Experimentally, Te (P3221) has a volume of 33.77 Å³/atom (diffraction).
Q: What does MACE-MPA-0+D3(BJ) (machine-learned potential) give for tellurium (P2_1, monoclinic)?
A: The volume per atom is 35.9 Å3/atom.